Within LDA, Co2 K1 S2 (I4/mmm, tetragonal) (remark: doubtful: the result may owe much to the strain of another method's geometry) is found to have a maximum atom-resolved spin moment of 1.876 μB.
In the lab, unstrained Mo3Te4 (R-3) shows a volume of 24.94 Å³/atom (293 K, diffraction). Within PBEsol, Mo3Te4 (R-3) (-2% uniaxial strain along [0001]) is found to have a volume per atom of 24.6 Å3/atom.